Simulation summary

When Al6FeGa2 (P-62m) is calculated with r2SCAN, the heat of formation is -0.05 eV atom⁻¹.
When Nb6O11Ti2 (C2/m) is calculated with r2SCAN+U, the heat of formation is -2.70 eV atom⁻¹.
When MoV (Pm-3m) is calculated with PBEsol, the heat of formation is -0.12 eV atom⁻¹.
When NiSe4 (P21/c) is calculated with r2SCAN+rVV10, the heat of formation is -0.10 eV atom⁻¹.
When AlCo2InO6 (P63/mcm) is calculated with r2SCAN+U, the heat of formation is -1.76 eV atom⁻¹.
We ran r2SCAN on RuScSn2 (Cmce) and found that its heat of formation is -0.35 eV atom⁻¹.
When Ir2PdGe (P4/mmm) is calculated with r2SCAN, the heat of formation is -0.01 eV atom⁻¹.
We ran r2SCAN on Ni2Te2Tl (I4/mmm) and found that its heat of formation is -0.19 eV atom⁻¹.
We ran r2SCAN+U on FeHfNiO5 (P-1) and found that its heat of formation is -2.24 eV atom⁻¹.
We ran revTPSS on ScPtSi (Pnma) and found that its heat of formation is -1.22 eV atom⁻¹.
We ran r2SCAN+rVV10 on Cu3Ga5P2Se6 (I-43m) and found that its heat of formation is -0.54 eV atom⁻¹.
When BCr4O8 (Pnma) is calculated with r2SCAN+U, the heat of formation is -2.36 eV atom⁻¹.
We ran r2SCAN on MnN2Sc (I41/amd) and found that its heat of formation is -1.34 eV atom⁻¹.
We ran r2SCAN+rVV10 on CdHg4Pd4Te (P-4m2) and found that its heat of formation is -0.23 eV atom⁻¹.
We ran r2SCAN+rVV10 on BiNbO3 (P21) and found that its heat of formation is -2.27 eV atom⁻¹.
When Mn3Nb2Si (P63/mmc) is calculated with r2SCAN, the heat of formation is -0.31 eV atom⁻¹.
We ran r2SCAN on La3O4 (R-3m) and found that its heat of formation is -3.43 eV atom⁻¹.
When CaIrLa2O6 (C2/m) is calculated with r2SCAN, the heat of formation is -2.77 eV atom⁻¹.
We ran r2SCAN+rVV10 on Bi2LuV (I4mm) (no spin) and found that its heat of formation is -0.41 eV atom⁻¹.
We ran r2SCAN on C4N3Zr8 (C2/m) and found that its heat of formation is -1.38 eV atom⁻¹.
When WBeB (Pnma) is calculated with r2SCAN, the heat of formation is -0.31 eV atom⁻¹.
When Sn2W3 (Pmma) is calculated with r2SCAN, the heat of formation is 0.07 eV atom⁻¹.
When Sc2SnTe5 (Cm) is calculated with r2SCAN+rVV10, the heat of formation is -0.94 eV atom⁻¹.
When GaMn3Ni4 (P4/mmm) is calculated with r2SCAN, the heat of formation is -0.31 eV atom⁻¹.
When FeS6Sc2Ta (P312) is calculated with r2SCAN+rVV10, the heat of formation is -1.48 eV atom⁻¹.
We ran r2SCAN on Au5Cs4Rb (P4/mmm) and found that its heat of formation is -0.36 eV atom⁻¹.
When IrO4Ti (P2/c) is calculated with r2SCAN, the heat of formation is -2.02 eV atom⁻¹.
When Co3Ru4Ta (Im-3m) is calculated with r2SCAN, the heat of formation is 0.04 eV atom⁻¹.
We ran r2SCAN on Ba2S5Y2 (P21/m) and found that its heat of formation is -2.43 eV atom⁻¹.
When cubic O3Sb2 is calculated with r2SCAN, the heat of formation is -1.41 eV atom⁻¹. When it is measured, the formation enthalpy is -715.9 kJ/mol (298 K, Kubaschewski thermochemical tables).
When AuCdS2 (P-1) is calculated with r2SCAN, the heat of formation is -0.37 eV atom⁻¹.
When FeO6Sc2Y (Pna21) is calculated with r2SCAN+U, the heat of formation is -3.36 eV atom⁻¹.